{"compound": "BaMg₂Bi₂", "space_group": "I4/mmm, tetragonal", "method": "PET-MAD-S 1.6 (machine-learned potential)", "remark": "without LO-TO splitting", "highest phonon wavenumber at q = 0 (without LO–TO splitting) [cm-1]": 245}
{"compound": "Ce₂O₂S", "space_group": "P3̄m1, trigonal", "method": "MACE-MPA-0 (machine-learned potential)", "ΔE_f [eV atom⁻¹]": -3.16, "experiment": "formation enthalpy -430 kcal/mol, or -3.73 eV/atom (298 K)"}
{"compound": "Be₃Zn₂SeTe₄", "space_group": "R3m, rhombohedral", "system": "-2.25% uniaxial strain along [11-20], other dimensions held", "method": "r2SCAN", "remark": "without LO-TO splitting", "highest phonon wavenumber at q = 0 (without LO–TO splitting) [cm-1]": 526}
{"compound": "BeZn₃Se₄", "space_group": "P4̄3m, cubic", "method": "r²SCAN+D4", "total (electronic + ionic) dielectric constant": 8.9}
{"compound": "LuNbS4", "space_group": "P2/c", "method": "HSE06", "calculated E_g (direct) [eV]": 1.554}
{"compound": "γ-H₂CdO₂", "system": "+3% biaxial strain in the (001) plane", "method": "revPBE0", "calculated bandgap energy [eV]": 4.26, "experiment": "H2CdO2 (P-3m1): band gap 4.45 eV (nanostructure, 40 nm, optical absorption)"}
{"compound": "BeMg₃Te₂S₂", "space_group": "Cm, monoclinic", "method": "r²SCAN+D3(BJ)-ATM", "remark": "doubtful: it includes the strain energy of another functional's geometry", "alloy formation enthalpy from the Cm parent compounds BeMg₃Te₄ and BeMg₃S₄ [meV/atom]": 66.28}
{"compound": "SnGeSb₂Te₅", "space_group": "R3m, rhombohedral", "method": "rVV10", "B_0 [GPa]": 31}